Calculations on Sn6Cu3NiCo2 in R-3, #148 (external pressure of 8 GPa) with DFT (PBEsol) yield a softest optical mode frequency at q = 0 (negative if unstable) of 82.17 cm-1.

Calculations on scandium monotelluride in P6_3/mmc, #194 ((0001)-plane biaxial strain: -0.8%) with HSE06 hybrid DFT yield a mean atomic volume of 24.8 Å³ per atom. As measured, unstrained ScTe (P63/mmc) has a volume of 24.71 Å³/atom (293 K, diffraction).

With MACE-MPA-0 (machine-learned potential), we obtain for ZrPtAg in I4mm a mean atomic volume of 18.7 Å³ per atom.

Calculations on Y3CuO6 in P-1 with MACE-MPA-0 (machine-learned potential) (remark: without LO-TO splitting) yield a maximum zone-center phonon frequency (no LO-TO splitting) of 597 cm-1.

Calculations on ordered Cd0.25Hg0.75S in P-43m, #215 with HSE06 hybrid DFT yield a softest optical mode frequency at q = 0 (negative if unstable) of 26.32 cm-1.

With HSE06 hybrid DFT, we obtain for A15 trivanadium silicide (uniaxial strain ∥ [111]: +1.6%) a mean atomic volume of 12.7 Å³ per atom. When unstrained V3Si (Pm-3n) is measured, the volume is 13.03 Å³/atom (diffraction).

With r2SCAN meta-GGA, we obtain for Zr3S4Se2 in Cm, #8 a calculated minimum direct band gap of 1.149 eV.

With PET-MAD-S 1.6 (machine-learned potential), we obtain for Pt2Ni2CuRu3 in Fmmm (-2% biaxial strain in the (001) plane) (remark: without LO-TO splitting) a maximum zone-center phonon frequency (no LO-TO splitting) of 280 cm-1.

With HSE06 hybrid DFT, we obtain for Hf3TiCN3 in I4mm (remark: doubtful: it includes the strain energy of another functional's geometry) a ΔEf of -1.63 eV atom⁻¹.

Calculations on InBNP in R3m (at 5 GPa) with WC yield a mean atomic volume of 13.3 Å³ per atom.

Calculations on ordered GaP0.6As0.2Sb0.2 in R3m, #160 with GFN1-xTB (tight binding) yield a single-crystal elastic constant C44 of 25.70 GPa, a Poisson's ratio (Voigt–Reuss–Hill average) of 0.310, a Vickers hardness HV from an empirical formula of 4.161 GPa, a vL (polycrystal) of 4.758 km/s, a transverse wave speed cT in a polycrystalline solid of 2.498 km/s and a Debye temperature ΘD from the average sound velocity of 288.4 K.

Calculations on Ca2LaNbO6 in R3 with GAM yield a directional harmonic mean hole mass ⟨1/mh*⟩⁻¹ of 3.464 mₑ.

With DFT (PBEsol), we obtain for InMn2AgTe4 in I-42m, #121 a mean atomic volume of 30.8 Å³ per atom.

Calculations on MgAg2SiO4 in C2/m, #12 with optB88-vdW yield a mean atomic volume of 11.4 Å³ per atom.

Calculations on ordered Ta0.5Nb0.5Ni2Al3 in I4/mmm, #139 with r2SCAN+rVV10 yield a mean atomic volume of 13.2 Å³ per atom.

With DFT-LDA, we obtain for Li2MgZnBi2 in P-4m2 (on the lattice of Li2MgZnSb2) a softest optical mode frequency at q = 0 (negative if unstable) of 33.88 cm-1.

Calculations on Ag3AsSe4 in P-43m, #215 ((111)-plane biaxial strain: -2.4%) with DFT (PBEsol) (remark: without LO-TO splitting) yield a maximum zone-center phonon frequency (no LO-TO splitting) of 228 cm-1.

Calculations on GaNaAsH in P3m1, #156 with DFT (PBEsol) (remark: doubtful) yield a mean electronic dielectric constant ε∞ of 8.646 and a long-wavelength index of refraction (isotropic average) of 2.941.

Calculations on Ba2SrGa2 in P-3m1 with r2SCAN meta-GGA yield a ΔEf of -0.32 eV atom⁻¹.

Calculations on In3Cd2NaBa6 in Immm, #71 with PET-OMAD-S (machine-learned potential) yield a softest optical mode frequency at q = 0 (negative if unstable) of 10.55 cm-1.

Calculations on InNaCs2H6 in Fm-3m, #225 (external pressure of 1.5 GPa) with DFT (PBEsol) yield an ε(0) of 9.6.

With DFT (PBEsol), we obtain for CuAuZr2 in I4/mmm, #139 a (ρλ)_c of 8.507 10⁻¹⁶ Ω m², a Poisson's ratio (Voigt–Reuss–Hill average) of 0.393, a vL (polycrystal) of 4.080 km/s, a transverse wave speed cT in a polycrystalline solid of 1.714 km/s and a Debye temperature ΘD from the average sound velocity of 221.3 K.

With MS-B86bl, we obtain for ordered ZnSn0.5Si0.5P2 in I-4, #82 a calculated energy band gap of 1.50 eV.

With DFT (PBEsol), we obtain for CuAuAl4 in I422, #97 (fixed Mg4AuCu cell) (remark: doubtful) a DOS near EF (about ±0.2 eV) of 0.410 states/eV per atom.